formula  space group  system  theory  result  expt.
monoclinic GaAlO3  C2/m  -  HSE06  calculated band gap Eg 5.39 eV  GaAlO3 (alloy, R-3c): band gap 6.45 eV (film, XPS energy-loss onset)
rhombohedral Ba3Pt8Tl  R3m  -  r2SCAN  ρ 14.59 g/cm^3; energy above the convex hull of competing phases -27 meV/atom; cohesive energy (E_coh) 5.20 eV per atom; DOS at EF 0.26 per eV per atom  -
ZrNiHg  Cmcm  -  r2SCAN  bulk modulus B0 111 GPa  -
spinel cobalt ferrite  Fd-3m  gap: HSE06, wavelength: 589, thickness: 500  r2SCAN+U with independent particles and HSE06's gap  spread of the absorption onset energy E_onset between polarisations 0.00 eV; absorption coefficient at 589 nm 0.00 per μm; photovoltaic efficiency limit for an absorber thickness of 500 nm 5.5 %; electronic contribution to the relative permittivity at the independent-particle level 4.95  -